Task: estimate the GGA-PBEsol result for tetragonal ordered In0.5Ga2.5AsN4 in P-42m.
Answer: volume 13 Å³ per atom

Q: What does GGA-PBEsol give for triclinic ordered Sn0.5Ge0.5S1.5Se0.5 in P1 (under biaxial strain of +3% in the (001) plane)?
A: The volume is 27 Å³ per atom.

Q: What does GGA-PBEsol give for monoclinic SnSi5Ge5C in Pm ([100] axis strained uniaxially by -1%)?
A: The volume is 20 Å³ per atom.

Q: What does GGA-PBE give for hexagonal NbAs in P63/mmc?
A: The volume is 18 Å³ per atom.
In experiments on NbAs (I41md), the volume is 17.39 Å³/atom (diffraction).

Q: What does MACE-MPA-0 (machine-learned potential) give for tetragonal GeBiSbS4 in I-4m2 (P = 6 GPa)?
A: The volume is 22 Å³ per atom.

Task: estimate the SevenNet-l3i5 (machine-learned potential) result for rhombohedral LiOH in R3m.
Answer: volume 8 Å³ per atom
Experimentally, LiOH (P4/nmm) has a volume of 9.08 Å³/atom (diffraction).

Task: estimate the EAM (force field) result for orthorhombic TaTiWMo in Pmmn ([100] axis strained uniaxially by -1.5%).
Answer: volume 17 Å³ per atom

Q: What does GGA-PBE give for tetragonal Hf5CN4 in I4/mmm ([110] axis strained uniaxially by -3%)?
A: The volume is 12 Å³ per atom.